First-principles data

- C$_{5}$H$_{6}$IN$_{3}$O$_{2}$ (P2$_{1}$2$_{1}$2$_{1}$, No. 19): r2SCAN+rVV10 calculated band gap 1.71 eV; vs measured: optical gap 2.53 eV (UV-Vis transmission cutoff)
- ReCsO$_{2}$F$_{4}$ (P$\bar{4}$2$_{1}$m, No. 113): HSE06 calculated band gap 5.10 eV
- NiAlS2 (I212121): r2SCAN calculated band gap 0.19 eV
- SrAg2RuF8 (P2/m): HSE06 calculated band gap 2.26 eV
- ordered Ba$_{0.5}$Ca$_{0.5}$Sb$_{2}$ (Pm, No. 6): HSE06 calculated band gap 0.00 eV
- GaVNbC (P6$_{3}$mc, No. 186): r2SCAN calculated band gap 0.00 eV
- Cu$_{2}$H$_{3}$F$_{6}$ (C2/c, No. 15): HSE06 calculated band gap 0.61 eV
- MoTiGd$_{2}$O$_{8}$ (I$\bar{4}$, No. 82): HSE06 calculated band gap 3.86 eV
- Ag2HfTeO6 (Fm-3m): HSE06 calculated band gap 3.34 eV
- ordered CaTe$_{0.5}$S$_{0.5}$ (P6$_{3}$/mmc, No. 194): r2SCAN+rVV10 calculated band gap 1.66 eV
- Hf$_{3}$Sc$_{4}$O$_{12}$ (P1, No. 1): HSE06 calculated band gap 5.99 eV
- ordered Cs$_{0.5}$K$_{0.5}$C$_{2}$N$_{3}$ (C2/c, No. 15): HSE06 calculated band gap 5.62 eV
- Mg$_{6}$Sb$_{2}$PN (Fm$\bar{3}$m, No. 225): HSE06 calculated band gap 1.22 eV
- KCdGeBr5 (C2/c): HSE06 calculated band gap 2.97 eV
- C$_{15}$H$_{15}$Br$_{2}$Cu$_{2}$N$_{3}$O$_{3}$ (P$\bar{1}$, No. 2): HSE06 calculated band gap 2.29 eV
- GaNi$_{2}$Ti$_{2}$Sb (I$\bar{4}$2d, No. 122): HSE06 calculated band gap 0.71 eV